DFT results

Crystal	Space group	Case	experiment	Theory	Remark	Average volume per atom [Å3/atom]
Fe3CoMn2	C2/m	+1.6% biaxial strain in the (001) plane	-	PBEsol	doubtful	10.6
HfTaV₂C₄	C2/m	-	-	PET-OMat-S (machine-learned potential)	-	10.4
Ni3Sn-type Ti₃In	-	under uniaxial strain of +0.5% in the [1-100] direction	-	r2SCAN	-	18.0
CoNi3SiGe	P-6m2	-	-	PET-OMat-S (machine-learned potential)	-	11.3
KTlAu₂I₄	I222	-3.6% isotropic strain within the (010) plane	-	PET-MAD-S 1.6 (machine-learned potential)	-	37.4
CrRh₂S₄	Fd-3m	-	-	PBEsol	-	16.6
NaBe₄As₂P	C2/m	-	-	r2SCAN	-	15.4
Ca₂In	P-62m	-	Ca2In (Pnma): volume = 32.53 Å³/atom (diffraction)	MACE-MPA-0 (machine-learned potential)	-	33.4
C₃H₉ClSn	P2₁/m	pressure: 1 GPa	-	HSE06+D3	-	10.9
Mg3InN3	P63/mmc	-	-	r2SCAN	-	14.5
WAlO₄	Immm	pressure: 10 GPa	WAlO4 (C2/m) at ambient pressure: volume = 9.78 Å³/atom (diffraction)	r2SCAN	doubtful: the cells may differ in a second way, such as a distortion that only some of them made, so their differences needn't come from the stated change	9.7
Ti₄AuC₂As	P-6m2	-	-	SOGGA11	-	14.0